Calculated properties

Calculations on a PdTe₂ contact to monolayer BiOI with r2SCAN+rVV10 with HSE06 band edges (remark: this method failed a lab check: a barrier's change between two contacts, against spectra) yield a ΦBn of -0.167 eV.
Calculations on Fe₁₂Hf₂P₇ in P6̄ with r2SCAN + spin-orbit coupling yield a magnetic anisotropy energy density of 0.28 MJ/m³ and a magnetic anisotropy energy (MAE) of 0.048 meV per magnetic atom.
Calculations on Co₂ZnZr₂ in Immm with r2SCAN + spin-orbit coupling yield a magnetic anisotropy energy density of 0.084 MJ/m³ and a magnetic anisotropy energy (MAE) of 0.021 meV per magnetic atom.
With r²SCAN, we obtain for F₁₁PuZr₂ in Ibam a volume magnetization μ0M of 0.27 T.
Calculations on a copper-on-niobium antisite in CuNb₁₃O₃₃ in C2/m (site 4i at 0.14 0 0.97, in the growth that favours it most) with r2SCAN with HSE06 band edges (remark: further charges may be stable; By its imaginary polar vibration the perfect crystal would distort at 0 K, and these numbers are for the undistorted form) yield an energy of defect formation with the Fermi level at the gap centre of 1.95 eV.
With r2SCAN + spin-orbit coupling, we obtain for Ni₃Pt in Cmmm a magnetic anisotropy energy (MAE) of 0.26 meV per magnetic atom and a magnetic anisotropy field HK of 9.8 T.
Calculations on F₈IrPb₂ in C2/m with r²SCAN yield a magnitude of the Ir spin magnetic moment with spin-orbit coupling of 0.03 μ_B and a total spin magnetic moment with spin-orbit coupling of 0.07 μB per formula unit.
With r2SCAN + spin-orbit coupling, we obtain for Fe₃LaSi₂ in P6₃/mmc a magnetic anisotropy energy density of -0.54 MJ/m³ and a magnetic anisotropy energy (MAE) of -0.11 meV per magnetic atom.
Calculations on C₂SiTi₃ in P6₃/mmc with r2SCAN0 yield an E_f of -0.96 eV/atom.
Calculations on the 197Au Mössbauer spectrum of AuPd₂Sc₂ in P4/mbm with r²SCAN yield a quadrupolar splitting for Au of 3.06 mm/s, a gold electric field gradient (Vzz) of 28.9 ×10²¹ V/m² and a (Vxx − Vyy)/Vzz at the Au site of 0.00.
With r²SCAN, we obtain for DyInPd in P6̄2m a position of the lowest plasmon resonance of 12.18 eV and a width of the photon-energy range with hyperbolic dispersion of 0.00 eV.
With r2SCAN + spin-orbit coupling, we obtain for F₆SnTc in R3̄ a technetium orbital moment m_orb for S ∥ c of -0.051 μ_B, a fluorine orbital moment m_orb for S ∥ c of 0.003 μ_B, an orbital moment μL of Tc for spins parallel to the a axis of -0.054 μ_B and an orbital moment μL of F for spins parallel to the a axis of 0.003 μ_B.
With r2SCAN with HSE06 band edges, we obtain for nitrogen-site oxygen in beta-Ca₃N₂ (in the growth that favours it most) (remark: further charges may be stable) an energy of defect formation with the Fermi level at the gap centre of 0.01 eV.
Calculations on G-type La₂O₇Si₂ with GW (G0W0@r2SCAN) yield a computed band-gap energy of 7.81 eV.
Calculations on Fe2(SeO3)3 in P63/m with LDA yield an a-axis length of 7.546 angstrom and a unit cell dimension c of 6.968 angstrom. When Fe2(SeO3)3 (P63/m) is measured, a = 7.872, c = 7.326 Å (single crystal, single-crystal X-ray diffraction).
Calculations on Cl₆Cs₂HgPu in Pmmn with r2SCAN+rVV10 yield a mercury electric field gradient (Vzz) of 4.31 ×10²¹ V/m² and a (Vxx − Vyy)/Vzz at the Hg site of 0.79.
Calculations on interstitial Bi in Bi3ScO6 in R-3 (in the growth that favours it most) with r2SCAN with HSE06 band edges (remark: further charges may be stable) yield a formation energy at the VBM for charge state +2 of -0.03 eV.
Calculations on the vacancy–vacancy complex (V(O)–V(O)) in theta-Al₂O₃ with HSE06 (remark: v_O–v_O(+4) is lower with its parts further apart; v_O–v_O(+4) may not be converged; shallow levels aren't counted) yield a q_max (most positive stable charge) of 4 e.
Calculations on Co₅Fe in Cmmm with r2SCAN + spin-orbit coupling yield a magnetic anisotropy energy density of 0.084 MJ/m³, a magnetic anisotropy energy (MAE) of 0.0058 meV per magnetic atom, a magnetic anisotropy field HK of 0.097 T, a hardness parameter κ of 0.15 and a theoretical maximum energy product of 160 kJ/m³.
Calculations on LaPaPt2Ge2 in P-3m1 with r²SCAN yield a platinum electric field gradient (Vzz) of 43.4 ×10²¹ V/m² and a (Vxx − Vyy)/Vzz at the Pt site of 0.00.
Calculations on NaP₁₅ in P1̄ with HSE06 + spin-orbit coupling yield a ni at 900 K of 1.3e+15 per cm³.
With HSE06, we obtain for Ac₃Al₂NiO₉ in P3̄m1 a computed band-gap energy of 0.69 eV.
With G0W0@HSE06, we obtain for OZn (on the r2SCAN structure) a computed band-gap energy of 3.81 eV. As measured, OZn (P63mc) has a band gap of 3.4 eV (wurtzite, 300 K).
Calculations on holes in ZnS in P3m1 with r2SCAN + spin-orbit coupling yield a Seebeck coefficient α for a doping density of 1e+18/cm³ at 600 K of 671 μV K⁻¹, a Seebeck coefficient α for a doping density of 1e+19/cm³ at 600 K of 474 μV K⁻¹ and a Seebeck coefficient α for a doping density of 1e+20/cm³ at 600 K of 281 μV K⁻¹.
Calculations on CuZn2AlSe4 in I-42m with GW (G0W0@r2SCAN) yield a computed Eg (direct) of 2.45 eV, a computed band gap with SOC of 2.42 eV and a computed lowest direct energy gap with spin–orbit effects of 2.42 eV.
With r2SCAN+rVV10 with HSE06 band edges, we obtain for P-3m1 ZrTe2(0001) on Pnma PbCl2(101) (remark: this method failed a lab check: a barrier's change between two metals on one substrate) a ΦBn of 1.59 eV.
With r²SCAN, we obtain for Al₃AuSc₃Sn₂ in P6̄2m an Au NQCC (absolute value) of 113 MHz and a highest pure quadrupole resonance frequency of gold of 56.5 MHz.
With r²SCAN, we obtain for AuNiY₂ in Amm2 a gold electric field gradient (Vzz) of -23.6 ×10²¹ V/m² and a (Vxx − Vyy)/Vzz at the Au site of 0.61.
Calculations on chalcopyrite BeGeN₂ with r²SCAN (remark: signs depend on the cell's orientation) yield a r63^el of -0.67 pm/V and a r41^el of -0.66 pm/V.
Calculations on yttrium-site titanium in F₃Y in P6₃/m (in the growth that favours it most) with r2SCAN with HSE06 band edges (remark: further charges may be stable) yield an energy of defect formation with the Fermi level at the gap centre of 1.21 eV.
Calculations on the 193Ir Mössbauer spectrum of Ir₂Sb₄Sr₃ in C2/m with r2SCAN+rVV10 yield a quadrupolar splitting for Ir of -0.88 mm/s, an iridium electric field gradient (Vzz) of -5.17 ×10²¹ V/m² and a (Vxx − Vyy)/Vzz at the Ir site of 0.84.
Calculations on Sr5Si2N6 in C2/c with r2SCAN + spin-orbit coupling yield a thermopower of the undoped material at 900 K assuming DOS-proportional scattering of -1013 μV K⁻¹.